First-principles data

At the DFT-PBEsol level, Ag6ZnSn in Pmm2 shows a formation energy of -0.03 eV per atom. According to HSE06@PBE, zinc-blende CdSe in F-43m has a calculated band gap of 1.37 eV. Experiment gives it a band gap of 1.7 eV (zincblende, 300 K). At the vdW-DF-cx level, InGaSe2 in P4/mmm, No. 123 shows a density of states within about 0.2 eV of the Fermi level of 0.401 states/eV per atom. According to revPBE, Zn2PI in R3m, No. 160 has a hole mass (harmonic mean over directions) of 0.251 m_e. According to PET-OMAD-S+D3(BJ) (machine-learned potential), SbSeI in Pnma, No. 62 (uniaxially strained by +0.5% along [100]) has a volume of 28.2 Å³ per atom. Measurements on unstrained SbSeI (Pnma) find a volume of 31.15 Å³/atom (diffraction). At the MACE-MPA-0 (machine-learned potential) level, SnSiO4 in I41md, No. 109 shows a volume of 10.3 Å³ per atom. According to DFT-PBEsol, LiGaS2 in R3m, No. 160 has a hole mass (harmonic mean over directions) of 0.740 m_e. At the DFT-PBE level, CuGaO2 in Pna21, No. 33 shows a calculated smallest direct gap of 0.195 eV. When CuGaO2 (Pna21) is measured, the optical gap is 1.47 eV (at an unstated temperature, by diffuse reflectance, on a powder). According to DFT (LDA), GeSiC2 in P-4m2, No. 115 has a calculated smallest direct gap of 1.814 eV. At the DFT-PBEsol level, gamma-Zn3P2O8 in P21/c (-1% uniaxial strain along [010]) shows a volume of 12.3 Å³ per atom. In experiments on unstrained Zn3P2O8 (C2/c), the volume is 12.80 Å³/atom (diffraction). At the DFT-PBEsol level, Mo3Mn3Pt2 in P-6m2, No. 187 (uniaxially strained by +2.4% along [1-100]) shows a lattice constant a of 5.525 Å, a lattice constant c of 4.197 Å, a density of 12.82 g/cm³, a mean distance to the nearest neighbour of 2.561 Å, a shortest distance from Mo to its first shell of neighbours of 2.556 Å and a longest distance from Mo to its first shell of neighbours of 2.932 Å. At the HSEsol level, a two-dimensional (2D) nanosheet of TaInPCl (remark: doubtful) shows a work function of 4.58 eV. According to PBE+U, defect chalcopyrite HgGa2Se4 in I-4 has a hole mass (harmonic mean over directions) of 0.247 m_e. According to DFT (LDA), hexagonal WO3 in P6/mmm, No. 191 has a shear modulus (Hill average) of 118.1 GPa, a Young's modulus (Hill average) of 294.9 GPa, an elastic constant C11 of 402.7 GPa, an elastic constant C12 of 97.58 GPa, an elastic constant C13 of 37.06 GPa and an elastic constant C33 of 625.4 GPa. According to MACE-MPA-0 (machine-learned potential), Ge2N2O in Cmc21, No. 36 has a formation energy of -0.64 eV per atom. At the DFT-PBEsol level, La2ScTl9 in P-3m1, No. 164 shows a density of 11.31 g/cm³, a mean distance to the nearest neighbour of 3.273 Å, a lattice constant a of 6.697 Å, a lattice constant c of 8.172 Å and a mean distance from the Tl site to its 12 nearest neighbours of 3.345 Å.